First-principles data

Calculations on KTaSeS [P6_3mc] (spin-restricted) with r2SCAN+rVV10 yield a computed Eg of 0.85 eV.
Calculations on Ni5Zn3GaAs (nickel zinc gallium arsenide) [R3m] with r2SCAN+rVV10 yield a computed Eg of 0.00 eV.
With HSE06, we obtain for BaIn3NbMo11S12 [Pm] a computed Eg of 0.30 eV.
With HSE06, we obtain for MgZn3O4 [P-4m2] a computed Eg of 2.93 eV. In experiments on Mg0.25Zn0.75O (alloy, wurtzite, P63mc), the band gap is 3.8 eV (film, 300 K, optical absorption).
With HSE06, we obtain for Pd8GeS [P-4] a computed Eg of 0.00 eV.
Calculations on DyTm3O6 (dysprosium thulium oxide) [Ibca] with DD-RSH-CAM (remark: 4f levels left out) yield a computed Eg of 7.01 eV.
With r2SCAN, we obtain for FeAs3 [P21/c] a computed Eg of 0.39 eV.
Calculations on Na2Ba3Sr3Ca2B6N12 [R-3m] with HSE06 yield a computed Eg of 3.31 eV.
Calculations on HgW2Se2S2 [R-3m] with HSE06 yield a computed Eg of 0.84 eV.
With HSEsol, we obtain for Bi2Mg7Be16Te23 [P1] a computed Eg of 1.22 eV.
Calculations on MgAl3SnN5 (magnesium aluminum tin nitride) [P2_1] with HSE06 yield a computed Eg of 3.79 eV.
With HSE06, we obtain for RaAg2GeS4 [I-42m] a computed Eg of 1.74 eV.